DFT results

crystal & space group & system & measured & functional & remark & result \\
\hline
Ti2Pt3Zn2 & R-3m & (0001) surface, 6.6 Å film & - & PBEsol+DMFT & - & largest persistent d-electron local moment in the paramagnet 0.127 μB; highest instantaneous on-site magnetic moment of the d electrons 1.598 μB; effective mass enhancement 1.105 \\
cubic Fe$_{3}$Ga & Pm$\bar{3}$n, cubic & Si$_{\mathrm{Ga}}$, 1 in 8 & - & DFT (PBEsol) & - & unit-cell edge length a 4.517 Å; average distance from the dopant site to its 12 nearest neighbors 2.487 Å; change in average atomic volume -0.794 % \\
cubic PuBi & Fm$\bar{3}$m, cubic & (110) surface, 11.1 Å film & - & DFT-LDA & not the ground state & near-Fermi-level density of states (DOS, window half-width ≈ 0.2 eV) 5.726 states/eV per atom; spin polarisation of the electronic states near the Fermi level 94.28 %; maximum local spin moment 5.299 μB \\
L12 Pt3In & Pm-3m & - & - & r²SCAN+D3(BJ)+SOC & - & near-Fermi-level density of states (DOS, window half-width ≈ 0.2 eV) 0.683 states/eV per atom; average band velocity magnitude at E$_{F}$ 3.642 10⁵ m/s \\
monoclinic Zn$_{2}$Pt$_{19}$Ag$_{15}$ & Cm, monoclinic & middle pair & - & PET-MAD-S 1.6 (machine-learned potential) & - & defect–defect interaction energy (negative if attractive) -0.006 eV \\
Ba3In2O5Cl2 & I4/mmm & - & - & PBEsol0 & - & calculated width of the largest electronic gap close to E$_{F}$ 3.582 eV; calculated E$_{gap}$ (HOMO-LUMO) 3.582 eV \\
Zr2Co2Cu & P4/mbm & - & - & HSE12s & - & near-Fermi-level density of states (DOS, window half-width ≈ 0.2 eV) 0.747 states/eV per atom \\
orthorhombic ZnSiO$_{3}$ & Ibam, orthorhombic & Co$_{\mathrm{Si}}$, 1 in 8 & - & DSH & doubtful & calculated width of the largest electronic gap close to E$_{F}$ 5.782 eV \\
IrPt2B2 & C2/m & (001) surface, 10.8 Å film & - & DFT (PBEsol) & - & near-Fermi-level density of states (DOS, window half-width ≈ 0.2 eV) 0.368 states/eV per atom \\
trigonal LuPdAs & P31m, trigonal & Au$_{\mathrm{Pd}}$, 1 in 9 & - & TM & - & calculated E$_{gap}$ (HOMO-LUMO) 0.000 eV \\
tetragonal CdZnS$_{2}$ & P$\bar{4}$m2, tetragonal & (100) surface, 9.8 Å film & - & DFT-LDA & - & EA 4.1 eV \\
tetragonal Mn$_{3}$N$_{2}$ & P4/mmm, tetragonal & Cu$_{\mathrm{Mn}}$ (5-fold site), 1 in 24 & - & DFT (PBEsol) & - & near-Fermi-level density of states (DOS, window half-width ≈ 0.4 eV) 0.625 states/eV per atom; spin polarisation of the electronic states near the Fermi level 5.18 %; total spin moment m$_{s}$ of the cell 2.787 μB; maximum local spin moment 2.695 μB \\
TiRuRhZn & - & film with its surfaces parallel to the (110) planes, about 8 Å thick, with Ir for the outermost Rh & - & DFT (PBEsol) & - & near-Fermi-level density of states (DOS, window half-width ≈ 0.2 eV) 0.632 states/eV per atom \\
trigonal Hf$_{3}$ZrSe$_{7}$Te & P3m1, trigonal & Cl$_{\mathrm{Se}}$ (site 5 of 7), 1 in 21 & - & PET-OMat-S (machine-learned potential) & doubtful: it includes the strain energy of another functional's geometry & ΔE$_{sub}$ -0.6 eV \\
tetragonal CaGa$_{2}$Al$_{2}$ & P4/nmm, tetragonal & (100) surface, 6.4 Å film & - & hybrid DFT (HSE06) & doubtful: it includes the strain energy of another functional's geometry & E$_{surf}$ 0.8 J m⁻² \\
orthorhombic CdHgOSe & Pca2$_{1}$, orthorhombic & (100) surface, 16.7 Å film & - & HSE12s+SOC & - & calculated band-gap energy 0.8 eV \\
hexagonal Sc$_{2}$Zn$_{3}$Al & P6$_{3}$/mmc, hexagonal & Vac$_{\mathrm{Zn}}^{0}$, 36-atom cell & - & vdW-DF3-opt1 & - & near-Fermi-level density of states (DOS, window half-width ≈ 0.4 eV) 0.827 states/eV per atom \\
beta-Si$_{3}$N$_{4}$ & P6$_{3}$/m, hexagonal & - & volume = 10.39 Å³/atom (150 K, diffraction) & hybrid DFT (HSE06) & - & mean atomic volume 10 Å3/atom \\
CaH2PbO2Br2 & Cm & (010) surface, 9.7 Å film & - & HSEsol & - & calculated band-gap energy 3.9 eV \\
tetragonal CdSiP$_{2}$ & I$\bar{4}$2d, tetragonal & Bi$_{\mathrm{Cd}}$, 1 in 10 & - & DFT (PBEsol) & doubtful & total spin moment m$_{s}$ of the cell 0.257 μB; maximum local spin moment 0.037 μB \\
monoclinic ScTaO$_{4}$ & P2/m, monoclinic & Vac$_{\mathrm{Sc}}^{0}$, 24-atom cell & - & HSE06+D3(BJ) & - & calculated width of the largest electronic gap close to E$_{F}$ 3.183 eV; calculated E$_{gap}$ (HOMO-LUMO) 0.000 eV; total spin moment m$_{s}$ of the cell 3 μB; maximum local spin moment 0.420 μB \\
orthorhombic Nb$_{4}$GaTe$_{6}$Se$_{2}$ & Imm2, orthorhombic & Nb$_{\mathrm{Te}}^{0}$ (site 2 of 3), 26-atom cell & - & DFT (PBEsol) & - & near-Fermi-level density of states (DOS, window half-width ≈ 0.4 eV) 0.586 states/eV per atom \\
hexagonal Nb$_{3}$Co$_{3}$GeSi$_{2}$ & P$\bar{6}$, hexagonal & - & - & WC & - & near-Fermi-level density of states (DOS, window half-width ≈ 0.4 eV) 0.830 states/eV per atom; spin polarisation of the electronic states near the Fermi level -5.16 %; maximum local spin moment 0.339 μB \\
InGa5Se2S4 & Cm & sheet, 2 layers & - & r²SCAN+D3(BJ) & - & hole conductivity effective mass (directional harmonic mean) 5.541 m0 \\
monoclinic Ag$_{2}$AlBS$_{4}$ & C2, monoclinic & - & - & hybrid DFT (HSE06) & - & hole conductivity effective mass (directional harmonic mean) 0.862 m0 \\
tetragonal Ti$_{5}$ZnSb$_{2}$ & I4/mcm, tetragonal & (100) surface, 10.4 Å film & - & SOGGA & - & near-Fermi-level density of states (DOS, window half-width ≈ 0.2 eV) 1.188 states/eV per atom \\
trigonal In$_{4}$N$_{2}$PAs & P3m1, trigonal & N$_{\mathrm{P}}^{0}$, 32-atom cell & - & DFT (r2SCAN) & - & average displacement of first-nearest-neighbor atoms away from the defect site -0.265 Å; largest atomic shift in the host crystal 0.490 Å \\
orthorhombic HfTi$_{2}$C & Cmmm, orthorhombic & - & - & DFT (PBEsol) & without LO-TO splitting & highest Γ-point phonon frequency 656 1/cm \\
orthorhombic Fr$_{2}$Te$_{3}$ & Cmc2$_{1}$, orthorhombic & (110) surface, 20.8 Å film & - & r²SCAN+D4 & - & EA 3.1 eV \\
trigonal MoPd$_{2}$Au$_{2}$ & P$\bar{3}$m1, trigonal & - & - & EAM (force field) & - & elastic tensor component C$_{44}$ 27.97 GPa; Poisson's ratio ν$_{H}$ in the Hill approximation 0.403; isotropic aggregate V$_{P}$ 3.680 km s⁻¹; v$_{t}$ (polycrystal) 1.481 km s⁻¹; Θ$_{D}$ (elastic) 197.2 K \\
monoclinic ZrPtSe$_{4}$ & C2/m, monoclinic & - & - & rVV10 & - & formation energy -0.8 eV per atom \\
monoclinic Cs$_{2}$TaBr$_{2}$I$_{4}$ & C2/m, monoclinic & K$_{\mathrm{Cs}}$, 1 in 8 & - & DFT (r2SCAN) & - & unit-cell edge length a 10.88 Å; cell parameter along the b axis 11.69 Å; cell length c 7.986 Å; average distance from the dopant site to its 12 nearest neighbors 4.001 Å; change in average atomic volume -0.969 % \\